Calculated properties

* Co$_3$Ni$_3$Cd$_2$N$_2$ (P4mm): BLYP mean density of states in a window of roughly ±0.2 eV centred on E$_F$ 0.643 states/eV per atom, spin polarisation in the vicinity of the Fermi level -27.44 %, maximum spin magnetic moment on a single atom 1.072 μB
* Ba$_3$BAsO$_3$ (P6$_3$/mmc): r²SCAN+D3(BJ)-ATM (remark: doubtful: it includes the strain energy of another functional's geometry) ΔH$_f$ -2.57 eV/atom
* BeZn$_3$Te$_4$ (Cm), +3% [001] uniaxial strain, lateral dimensions fixed: DFT-PBE elastic strain energy 6.119 meV/atom, stress along the uniaxial loading direction (positive for tension) 2.385 GPa
* MgZnO2 (P4/mmm): MACE-MPA-0 (machine-learned potential) cell volume per atom 10.9 Å³ per atom
* vacancy-ordered double perovskite potassium hexabromostannate (Fm$\bar{3}$m), (001) biaxial strain, ε = +1.5%: DFT-PBEsol D$_{calc}$ 3.813 g/cm^3, mean nearest-neighbor separation 2.857 Å, shortest Sn–neighbor distance in the first coordination shell 2.604 Å, largest Sn–ligand distance in the first coordination shell 2.618 Å, relative change in the (001) interplanar spacing -1.724 % [lab value: unstrained K2SnBr6 (phase not stated): density = 3.783 g/cm³]
* HfCoNiSi$_2$ (I$\bar{4}$m2), applied [001]–[110] shear of +2.4%: DFT-PBEsol net spin moment 0.08 μB per atom
* CdZnCl$_4$ (C2/m): BLYP+D3 cell volume per atom 23.1 Å³ per atom
* IrPt2Ni5Si8 (Pm), +2.4% biaxial strain in the (001) plane, other dimensions held: r²SCAN+rVV10 calculated VBM–CBM gap 0.00 eV
* Cd$_6$S$_3$SeTe$_2$ (P3m1), (11$\bar{2}$0) biaxial strain, ε = +1%: DFT (LDA) relative change in the (11$\bar{2}$0) interplanar spacing -1.093 %
* antiperovskite MnFe$_3$N, -3% [110] uniaxial strain, lateral dimensions fixed: DFT-PBEsol (remark: doubtful) mean nearest-neighbor separation 1.998 Å, shortest N–neighbor distance in the first coordination shell 1.848 Å, largest N–ligand distance in the first coordination shell 1.876 Å
* TiGeO4 (P-4m2), at 2 GPa: DFT-PBE cell volume per atom 10.1 Å³ per atom
* Hf$_3$Nb$_2$WN$_6$ (Cmmm), P = 20 GPa: DFT-PBEsol unit-cell parameter a 4.343 Å, cell parameter along the b axis 13.00 Å, c-axis length 4.347 Å, D$_{calc}$ 13.39 g/cm^3, mean nearest-neighbor separation 2.160 Å, shortest N–neighbor distance in the first coordination shell 2.141 Å
* LaMn$_4$Zn$_8$ (I4/mmm), lattice parameters set to LaMn$_4$Al$_8$ values: DFT-PBEsol mean density of states in a window of roughly ±0.4 eV centred on E$_F$ 0.877 states/eV per atom, spin polarisation in the vicinity of the Fermi level -37.33 %, maximum spin magnetic moment on a single atom 2.657 μB
* stannite copper zinc germanium selenide, P = 4 GPa: PET-MAD-S 1.6 (machine-learned potential) cell volume per atom 20.7 Å³ per atom [lab value: Cu2ZnGeSe4 (I-42m) at ambient pressure: volume = 21.73 Å³/atom (diffraction)]
* indium monoselenide (P6$_3$mc): DFT-PBE mean density of states in a window of roughly ±0.2 eV centred on E$_F$ 0.428 states/eV per atom, energy relative to the I4/mcm phase 105.1 meV/atom
* PbSiO$_4$ (Cmmm), lattice parameters set to HfSiO$_4$ values: DFT-PBEsol calculated VBM–CBM gap 0.73 eV
* 6H-silicon carbide (P6$_3$mc), (0001) biaxial strain, ε = -0.8%: PET-OMAD-S (machine-learned potential) cell volume per atom 10.2 Å³ per atom [lab value: unstrained SiC (6-layer polytype, P63mc): volume = 10.36 Å³/atom (diffraction)]
* 3R-tungsten disulfide, (0001) biaxial strain, ε = -0.75%: PBEsol+D3(BJ) cell volume per atom 16.2 Å³ per atom [lab value: unstrained WS2 (R3m): volume = 17.74 Å³/atom (diffraction)]
* rutile titanium dioxide (P4$_2$/mnm), (001) biaxial strain, ε = -0.5%: DFT (LDA) lowest q = 0 optical phonon frequency ν$_{opt}$ (minus sign if imaginary) 95.88 1/cm
* InGa$_2$N$_3$ (P3m1): DFT (LDA) unit-cell parameter a 3.262 Å, c-axis length 8.067 Å, D$_{calc}$ 6.617 g/cm^3, mean nearest-neighbor separation 1.952 Å
* Ni2MnGa (Fm-3m): DFT-PBE net spin moment 1.02 μB per atom [lab value: saturation moment per atom = 1.05 μB]
* CdZnW$_2$O$_8$ (P2), under uniaxial strain of +3% in the [010] direction: DFT (LDA) CBM effective mass 1.59 m_e
* Hg$_5$SeTe$_4$ (R3m): PET-OMAD-S (machine-learned potential) C44 9.71 GPa, Poisson's ratio (Voigt–Reuss–Hill average) 0.376, longitudinal wave velocity of the polycrystalline aggregate 2.693 km s⁻¹, S-wave velocity of the polycrystalline material 1.200 km s⁻¹, Debye temperature (elastic) 125.1 K
* InAl$_3$O$_6$ (R3): SevenNet-l3i5+D3(BJ) (machine-learned potential) bulk modulus 209 GPa